Computed values

Q: What does r2SCAN+rVV10 give for Ga2TeSe in P63mc?
A: The mean atomic volume is 27.5 Å³/atom.

Q: What does r2SCAN give for LiHf4Al4C7 in P-3m1?
A: The mean atomic volume is 11.8 Å³/atom.

Q: What does r2SCAN+rVV10 give for Sr3NdGe4O12 in Ia-3?
A: The mean atomic volume is 13.7 Å³/atom.

Q: What does r2SCAN give for TbAl2C2 in P-3m1?
A: The mean atomic volume is 12.9 Å³/atom.

Q: What does r2SCAN+rVV10 give for Pm3S4 in I-43d (spin-paired calculation)?
A: The mean atomic volume is 21.8 Å³/atom.

Q: What does r2SCAN give for In6Ga in Pbcm?
A: The mean atomic volume is 25.4 Å³/atom.

Q: What does r2SCAN give for CsLaZnTe3 in Cmcm?
A: The mean atomic volume is 39.8 Å³/atom.
When CsLaZnTe3 (Cmcm) is measured, the volume is 37.97 Å³/atom (153 K, diffraction).

Task: estimate the r2SCAN result for La2MgO4 in Pbcm.
Answer: mean atomic volume 14.4 Å³/atom

Task: estimate the r2SCAN result for RbNiN2 in P4/mmm.
Answer: mean atomic volume 21.2 Å³/atom

Q: What does r2SCAN give for ordered InSe0.5S0.5 in R3m?
A: The mean atomic volume is 29.1 Å³/atom.

Task: estimate the r2SCAN result for RuGa3 in P42/mnm.
Answer: mean atomic volume 17.6 Å³/atom
In the lab, RuGa3 (P42/mnm) shows a volume of 17.56 Å³/atom (diffraction).

Task: estimate the r2SCAN result for Sc4As3 in I-43d.
Answer: mean atomic volume 19.6 Å³/atom

Q: What does HSE06+D3 give for ordered WSe1.5S0.5 in P-6m2?
A: The mean atomic volume is 18.4 Å³/atom.

Task: estimate the r2SCAN+U result for Pm7Mn9O28 in Cm.
Answer: mean atomic volume 11.5 Å³/atom

Q: What does r2SCAN give for MgTiB4 in P6/mmm?
A: The mean atomic volume is 9.0 Å³/atom.

Q: What does r2SCAN give for GdAlWO6 in Pna21?
A: The mean atomic volume is 11.2 Å³/atom.

Q: What does r2SCAN give for CaSc4B4ON2 in P3m1?
A: The mean atomic volume is 11.1 Å³/atom.

Q: What does HSE06 give for RbSnSb in P63mc?
A: The mean atomic volume is 39.1 Å³/atom.

Q: What does r2SCAN+U give for Sr16Cu8O23 in P-1?
A: The mean atomic volume is 14.8 Å³/atom.

Q: What does r2SCAN give for HfTi4Mo3 in R-3m?
A: The mean atomic volume is 16.9 Å³/atom.

Task: estimate the r2SCAN result for NdCoC2 in Amm2.
Answer: mean atomic volume 13.0 Å³/atom

Q: What does r2SCAN give for MgAlRhO4 in Imma?
A: The mean atomic volume is 10.1 Å³/atom.

Task: estimate the r2SCAN result for Y5Mg4In17Sn4N30 in P3.
Answer: mean atomic volume 15.5 Å³/atom

Q: What does r2SCAN give for CeBiNTe2 in P4/nmm?
A: The mean atomic volume is 28.6 Å³/atom.

Q: What does r2SCAN+rVV10 give for ordered LaSe0.75S0.25 in Pm-3m?
A: The mean atomic volume is 27.4 Å³/atom.

Task: estimate the vdW-DF-cx result for ordered Zr0.5Ti0.5S3 in Pm.
Answer: mean atomic volume 19.3 Å³/atom

Task: estimate the r2SCAN result for CsY6Bi2Te5 in P3m1.
Answer: mean atomic volume 32.8 Å³/atom

Q: What does r2SCAN give for ordered Mg2.5Zn0.5Sb2 in I212121?
A: The mean atomic volume is 28.5 Å³/atom.

Task: estimate the r2SCAN result for CdZnSb2 in Pca21.
Answer: mean atomic volume 26.8 Å³/atom

Q: What does HSE06 give for Cs5GeBi2As in Pnma?
A: The mean atomic volume is 46.0 Å³/atom.

Q: What does r2SCAN+U give for Ba2NiO3 in Immm?
A: The mean atomic volume is 17.3 Å³/atom.

Q: What does r2SCAN+rVV10 give for TlLaSe2 in R-3m?
A: The mean atomic volume is 31.7 Å³/atom.